{"compound": "In4AlAsN2Sb2", "space_group": "Cm, monoclinic", "method": "PBEsol", "energy of formation [eV/atom]": 0.00}
{"compound": "Ni2Sn3", "space_group": "P63/mmc, hexagonal", "method": "LDA", "energy of formation [eV/atom]": -0.26}
{"compound": "Ge7C", "space_group": "Pmm2, orthorhombic", "method": "LDA", "energy of formation [eV/atom]": 0.28}
{"compound": "Au2InPd2Sb", "space_group": "P-4m2, tetragonal", "method": "vdW-DF-cx", "remark": "doubtful: it includes the strain energy of another functional's geometry", "energy of formation [eV/atom]": -0.11}
{"compound": "Cr3Fe3Ir2N2", "space_group": "Fmmm, orthorhombic", "method": "r²SCAN+rVV10", "remark": "doubtful: the run may have ended in a false, metastable or unconverged electronic or spin state", "energy of formation [eV/atom]": -0.10}
{"compound": "In4N3As", "space_group": "Pmm2", "method": "PBEsol", "energy of formation [eV/atom]": 0.08}
{"compound": "ZrCu4Ga", "space_group": "F-43m, cubic", "method": "r²SCAN+rVV10", "energy of formation [eV/atom]": -0.16}
{"compound": "zinc aluminate (ZnAl2O4)", "space_group": "Imma, orthorhombic", "method": "r2SCAN", "energy of formation [eV/atom]": -2.77, "experiment": "ZnAl2O4 (Fd-3m): formation enthalpy = -2071 kJ/mol (298 K)"}
{"compound": "K2Li4AsSb", "space_group": "Pmm2, orthorhombic", "method": "PBEsol", "energy of formation [eV/atom]": -0.57}
{"compound": "GaB3As3Sb", "space_group": "Cm, monoclinic", "method": "rSCAN", "remark": "doubtful: it includes the strain energy of another functional's geometry", "energy of formation [eV/atom]": 0.16}
{"compound": "TaNbRh4Al6", "space_group": "I4/mmm, tetragonal", "method": "HSE06", "energy of formation [eV/atom]": -1.01}
{"compound": "Na2CdOTe", "space_group": "P4/mmm, tetragonal", "method": "r2SCAN", "energy of formation [eV/atom]": -1.16}
{"compound": "ZrHf2C2", "space_group": "Immm, orthorhombic", "method": "r2SCAN", "energy of formation [eV/atom]": -0.91}
{"compound": "MgIrCuAl", "space_group": "F-43m, cubic", "method": "MACE-MPA-0 (machine-learned potential)", "energy of formation [eV/atom]": -0.44}
{"compound": "La2Co2PbSi", "space_group": "P4mm, tetragonal", "method": "PBEsol", "energy of formation [eV/atom]": -0.42}
{"compound": "Mg3Sc4Al", "space_group": "P4/mmm", "method": "PBEsol", "energy of formation [eV/atom]": -0.15}
{"compound": "YCu4Ga", "space_group": "Cmmm, orthorhombic", "method": "r²SCAN+SOC", "energy of formation [eV/atom]": -0.33}
{"compound": "Mg2GaBiO6", "space_group": "R3, rhombohedral", "method": "LDA", "remark": "doubtful: it includes the strain energy of another functional's geometry", "energy of formation [eV/atom]": -2.25}
{"compound": "Hf2TaWC4", "space_group": "I4/mmm, tetragonal", "method": "rMS-RPBEl", "remark": "doubtful: it includes the strain energy of another functional's geometry", "energy of formation [eV/atom]": -0.59}
{"compound": "CoPt7Ge2", "space_group": "Cm, monoclinic", "method": "HSE06", "energy of formation [eV/atom]": -0.38}
{"compound": "GaAsO3", "space_group": "R3m, rhombohedral", "method": "SevenNet-0+D3(BJ) (machine-learned potential)", "energy of formation [eV/atom]": -1.51}
{"compound": "TiPtSi", "space_group": "P63mc, hexagonal", "method": "LDA", "energy of formation [eV/atom]": -0.97}
{"compound": "VRuPt2", "space_group": "P4/mmm", "method": "r²SCAN+rVV10", "remark": "doubtful", "energy of formation [eV/atom]": -0.44}
{"compound": "AlGa2B6", "space_group": "R-3m, rhombohedral", "method": "r²SCAN-L", "energy of formation [eV/atom]": 0.29}
{"compound": "MoNb2S6", "space_group": "R-3, rhombohedral", "method": "r²SCAN-L", "remark": "doubtful: it includes the strain energy of another functional's geometry", "energy of formation [eV/atom]": -1.01}
{"compound": "AgBiW2O8", "space_group": "P-1", "method": "HSE06", "energy of formation [eV/atom]": -1.67}
{"compound": "LiCa3Ru2Ga6", "space_group": "R3m, rhombohedral", "method": "PET-OMat-S (machine-learned potential)", "energy of formation [eV/atom]": -0.38}
{"compound": "Sn2Sc2Se5", "space_group": "P-3m1, trigonal", "method": "SOGGA", "remark": "doubtful: it includes the strain energy of another functional's geometry", "energy of formation [eV/atom]": -1.05}
{"compound": "ordered KTe0.5S1.5", "space_group": "Cc, monoclinic", "method": "MACE-MPA-0 (machine-learned potential)", "energy of formation [eV/atom]": -0.75}
{"compound": "BaAsSi", "space_group": "P-6m2, hexagonal", "method": "PBEsol", "energy of formation [eV/atom]": -0.56}
{"compound": "NbW3CN3", "space_group": "P3m1, trigonal", "method": "r2SCAN", "energy of formation [eV/atom]": -0.42}
{"compound": "MoCo3", "space_group": "Pm-3m, cubic", "method": "LAK", "remark": "doubtful", "energy of formation [eV/atom]": 0.31, "experiment": "MoCo3 (P63/mmc): formation enthalpy = -21.2 kJ/mol, or -0.05493 eV/atom (298 K, solid-electrolyte emf data)"}